r²SCAN run on SiC in P63/mmc (remark: doubtful) finished: ΔE (vs. Cm phase) = 29.08 meV/atom
PBEsol run on stannite copper cadmium tin sulfide in I4̄2m, no. 121, +1.2% biaxial strain parallel to (001) finished: total energy per atom referenced to zero strain = 1.238 meV/atom, ⟨σ_∥⟩ (tension positive) = 0.873 GPa
r2SCAN+D3(BJ) run on ZrCl4 in P2/c, at 2 GPa finished: distance from zirconium to the furthest atom in its first coordination sphere = 2.650 Å, volume change = -9.696 %
PET-OMat-S (machine-learned potential) run on Cu₂SbBr in R3̄m, no. 166 (remark: without LO-TO splitting) finished: highest Γ-point phonon frequency = 165 cm⁻¹
vdW-DF-C09 run on SnZr₂CGe₂ in P3m1, no. 156 finished: computed band gap = 0.00 eV
PBEsol run on copper gallium tungsten oxide CuGaW₂O₈ in P2, no. 3, +3% biaxial strain in (001), no Poisson relaxation finished: mean nearest-neighbor separation = 1.893 Å, smallest first-neighbour distance of tungsten = 1.818 Å, distance from tungsten to the furthest atom in its first coordination sphere = 2.066 Å
r2SCAN+rVV10 run on ZnSiSb2 in R3m finished: atomic volume = 27.3 Å^3/atom
TPSS run on lead aluminum titanium oxide PbAl₂TiO₆ in P4/mmm, no. 123 (remark: doubtful) finished: electron effective mass = 1.13 m_0
PBE run on lead magnesium iron hydride PbMgFeH₆ in F4̄3m, no. 216 finished: formation energy per atom = 0.04 eV/atom
HSE06 run on chalcopyrite copper gallium diselenide, -0.5% axial strain in the [001] direction finished: computed direct band gap = 1.359 eV; vs measured: unstrained CuGaSe2 (chalcopyrite, I-42d): band gap 1.72 eV
LDA run on Pb₃Si₃C₂ in P3m1, no. 156 finished: computed band gap = 0.00 eV
PET-OMat-S (machine-learned potential) run on BeZn3Te4 in P3m1, +3.6% shear strain between [1-100] and [0001] (remark: without LO-TO splitting) finished: highest Γ-point phonon frequency = 449 cm⁻¹
PBEsol run on 3C-gallium phosphide finished: a-axis lattice constant = 5.435 Å, crystal density = 4.165 g/cm³, mean nearest-neighbor separation = 2.354 Å, smallest first-neighbour distance of gallium = 2.354 Å, distance from gallium to the furthest atom in its first coordination sphere = 2.354 Å; vs measured: a = 5.451 Å (zincblende, 298 K), density 4130 kg/m³ (cubic -43m)
PBEsol run on barium tantalum oxide BaTaO₃ in Pm3̄m, no. 221 finished: compression modulus = 196 GPa
PBE0@PBE run on gallium aluminum oxide GaAlO₃ in R3c, no. 161, +1.2% biaxial strain parallel to (0001) finished: computed band gap = 6.19 eV; vs measured: GaAlO3 (alloy, R-3c): band gap 6.45 eV (film, XPS energy-loss onset)
r²SCAN run on Al7As3Sb4 in Cm finished: formation energy per atom = -0.40 eV/atom